Simulation summary

| Crystal | Space group | Case | Theory | Remark | Result | measured |
|---|---|---|---|---|---|---|
| KNa2As | Fm-3m | - | DFT (LDA) | - | electron effective mass 0.08 m_0 | - |
| Ni4Pd3Cu | R-3m, rhombohedral | - | MACE-MPA-0 (machine-learned potential) | - | enthalpy of formation 0.06 eV per atom | - |
| NbNi2 | I4/mmm | - | MACE-MPA-0 (machine-learned potential) | - | C44 99.65 GPa; ν_VRH 0.325 | - |
| Hf4CN3 | Pm-3m, cubic | - | SevenNet-l3i5 (machine-learned potential) | - | cell volume per atom 11.9 Å^3/atom | - |
| Bi2In2S5 | P-3m1, trigonal | - | r²SCAN+D3(BJ) | - | cell volume per atom 24.3 Å^3/atom | - |
| HfZr3Sb2 | P1 | - | optPBE-vdW | - | density of electronic states g(E) within roughly 0.4 eV on either side of the Fermi level 0.717 states/eV per atom; mixing enthalpy with respect to I4/mmm Zr2Sb and I4/mmm Hf2Sb 0.117 meV per atom | - |
| RuPdAs | P4/nmm | - | DFT (PBEsol) | - | enthalpy of formation -0.19 eV per atom | - |
| CuAl3 | C2/m | - | HSE12s+SOC | - | computed band gap E_g 0.00 eV | - |
| Cs2SF4Cl2 | I4/m | - | TPSS | doubtful | hole effective mass (harmonic mean over directions) 3.890 m_0 | - |
| W2VNb | Cmmm, orthorhombic | - | hybrid DFT (HSE06) | - | computed band gap E_g 0.00 eV | - |
| SnIn2S | I-42d, tetragonal | +0.75% (001) biaxial strain | DFT (LDA) | without LO-TO splitting | highest Γ-point phonon frequency 236 cm^-1 | - |
| ZnCaAsN | P4/nmm, tetragonal | keeping the CaNiAsN lattice | HSE03 | - | density of electronic states g(E) within roughly 0.2 eV on either side of the Fermi level 0.144 states/eV per atom | - |
| Ni5Cr | P4/mmm, tetragonal | - | PBEsol+DMFT | - | largest screened d-shell local moment in the paramagnetic phase 0.491 μ_B; largest instantaneous d-electron local moment 2.118 μ_B; mass enhancement m*/m 1.960 | - |
| PdKCs2Cl5F | Cm, monoclinic | - | SevenNet-l3i5 (machine-learned potential) | without LO-TO splitting | highest Γ-point phonon frequency 409 cm^-1 | - |
| Ga5InSb6 | P3m1, trigonal | - | hybrid DFT (HSE06) | - | computed band gap E_g 0.44 eV | - |
| GaIn2Rh2Ru | I4/mmm, tetragonal | - | HISS | - | computed band gap E_g 0.00 eV | - |
| Nb2TaS6H3 | Cm, monoclinic | - | DFT (LDA) | - | enthalpy of formation -1.24 eV per atom | - |
| HfBe5 | P6/mmm, hexagonal | - | MS2 | - | cell volume per atom 10.0 Å^3/atom | - |
| InYO2S | P4mm, tetragonal | - | DFT (PBEsol) | - | cell volume per atom 17.4 Å^3/atom | - |
| CsLi2Cl3 | P-4m2 | - | HISS+SOC | - | cell volume per atom 25.1 Å^3/atom | - |
| Y2S2Se | R-3m | - | HSE06+D3(BJ) | - | computed band gap E_g 3.05 eV | - |
| WHf3O8 | Immm, orthorhombic | - | SevenNet-l3i5 (machine-learned potential) | without LO-TO splitting | highest Γ-point phonon frequency 722 cm^-1 | - |
| rock-salt calcium telluride | Fm-3m, cubic | +3% (110) biaxial strain | DFT (r2SCAN) | - | computed band gap E_g 1.90 eV | unstrained CaTe (Fm-3m): optical gap = 4.1 eV |
| PdNb4 | Fmmm, orthorhombic | - | PET-MAD-S 1.6 (machine-learned potential) | - | cell volume per atom 17.4 Å^3/atom | - |